Calculated properties

| compound | space group | system | functional | remark | result | expt. |
|---|---|---|---|---|---|---|
| bulk Janus 3R-MoSSe | - | - | vdW-DF-cx | - | computed widest gap near the Fermi level 0.688 eV; computed gap between filled and empty levels 0.688 eV | MoSSe (P3m1): optical gap 1.68 eV (film, 1 layer, photoluminescence) |
| PdNiSi₂ | P4mm | (110) face, 9.1 Å thick | PBEsol | - | computed band gap 0.0 eV | - |
| AlGaCl6 | - | Pb substituting for Ga in a sheet, 1 in 4 | PBE | - | net spin moment of the cell 1 μB; largest spin moment on one atom 0.206 μB | - |
| AlCu | R-3m | (11-20) surface, 7.0 Å film | PET-OMat-S (machine-learned potential) | - | surface energy 1.2 J/m2 | - |
| Ti₂MoSi₆ | C222 | tungsten at the molybdenum position, site fraction 1/4 | PBEsol | - | substitution energy 0.4 eV | - |
| Ta₂WMo₂ | Fmmm | (010) face, 6.8 Å thick | PBE | doubtful: it includes the strain energy of another functional's geometry | surface energy 2.9 J/m2 | - |
| MoSi₄C₅ | R3m | - | PET-MAD-S 1.6 (machine-learned potential) | - | elastic constant C44 102.3 GPa | - |
| In2GaP3 | P3m1 | (11-20) surface, 4.1 Å film | optB88-vdW | - | ionization energy 5.4 eV | - |
| ZnCuSn6O8 | I4mm | - | rev-vdW-DF2 | - | formation energy -1.3 eV/atom | - |
| Co3IrC | Pm-3m | - | LDA | - | density of states within about 0.4 eV of the Fermi level 1.557 states/eV per atom; spin polarisation near the Fermi level -15.49 %; largest spin moment on one atom 0.508 μB | - |
| cubic perovskite calcium metastannate | - | - | vdW-DF2 | - | longitudinal speed of sound in a polycrystal 6.891 km/s; transverse speed of sound in a polycrystal 3.987 km/s; elastic Debye temperature 542.1 K | CaSnO3 (orthorhombic, Pnma): longitudinal speed of sound 6.97 km/s (polycrystal), transverse speed of sound 4.02 km/s (polycrystal) |
| SiO₂ (silicon(IV) oxide) | P6₃22 | aluminum at the silicon position, site fraction 1/12 | PBEsol+D3 | doubtful: the cell's symmetry or starting geometry may have kept it from a lower structure | largest spin moment on one atom 0.173 μB | - |
| ordered W₀.₅Mo₀.₅ | Imma | (001) face, 8.9 Å thick | PBE | - | computed band gap 0.0 eV | - |
| S (elemental sulfur) | Pm-3m | (001) face, 10.2 Å thick | PBEsol | doubtful: the cells may differ in a second way, such as a distortion that only some of them made, so their differences needn't come from the stated change | surface energy 0.1 J/m2 | - |
| Cs₂PbO₃ | Cmc2₁ | tin at the lead position, site fraction 1/6 | PBEsol | - | computed widest gap near the Fermi level 1.620 eV; computed gap between filled and empty levels 1.620 eV | - |
| rock-salt HfN | Fm-3m | (001) surface, 4.5 Å film | PBEsol | doubtful: it includes the strain energy of another functional's geometry | surface energy 1.9 J/m2 | - |
| Fe2P-type dipalladium silicide | - | - | r2SCAN | - | density of states within about 0.2 eV of the Fermi level 0.189 states/eV per atom | - |
| Co₂NiCu | I4/mmm | (100) face, 3.4 Å thick | PBEsol | - | surface energy 2.4 J/m2 | - |
| TiSnSe₄ | P-3m1 | neutral interstitial hydrogen, supercell size: 24 atoms, reference: pure elements | PBE+D3(BJ) | - | formation energy 0.4 eV | - |
| Bi₂Sb₄Se₆Te₃ | C2/m | isolated sheet, thickness 1 layer | PBE+D3(BJ) | - | computed band gap 0.9 eV | - |
| nickeline (nickel monoarsenide) | P6₃/mmc | neutral nickel on the arsenic site, Ni-rich case, periodic cell with 32 atoms | PBE | - | formation energy 0.6 eV | - |
| PbBi₂Te₄ | R3m | isolated sheet, thickness 1 layer | r2SCAN | doubtful | electron affinity 5.5 eV | - |
| Hf3C2N | C2/m | - | PET-MAD-S 1.6 (machine-learned potential) | - | bulk modulus 223 GPa | - |
| Ge3Si3N8 | R3 | O substituting for N (next to 2 Ge and 1 Si), 1 in 16 | PBE | - | computed widest gap near the Fermi level 1.396 eV; computed gap between filled and empty levels 0.153 eV | - |
| Au₂PbP₂ | Cmcm | - | LAK | - | density of states within about 0.4 eV of the Fermi level 0.296 states/eV per atom | - |
| HfZrNb₂O₈ | P422 | neutral niobium monovacancy, 24 atoms per supercell | AM05 | - | density of states within about 0.4 eV of the Fermi level 0.249 states/eV per atom | - |
| wurtzite InAs | P63mc | (11-20) surface, 8.6 Å film | LDA | - | electron affinity 4.1 eV | InAs (F-43m): electron affinity 4.9 eV (300 K) |
| SrCu₂O₂ | I4₁/amd | - | rSCAN | doubtful: it includes the strain energy of another functional's geometry | formation energy -1.5 eV/atom | - |
| ordered Zr₀.₂₅Ti₀.₇₅Si₂ | Amm2 | neutral silicon monovacancy (next to 6 Si, 4 Ti and 2 Zr), supercell size: 36 atoms, reference: pure elements | r2SCAN | - | formation energy 0.9 eV | - |
| NbW4 | I4/mmm | neutral W vacancy (next to 4 Nb and 4 W), 25-atom cell, Nb-rich | PET-OMAD-S (machine-learned potential) | - | formation energy 3.3 eV | - |
| ThCu₂Si₂ | P4/nmm | (100) face, 4.1 Å thick | PBEsol | - | work function 4.2 eV | - |
| RuIrGe₂ | Pmn2₁ | (010) face, 17.6 Å thick | PBEsol | - | density of states within about 0.2 eV of the Fermi level 0.485 states/eV per atom | - |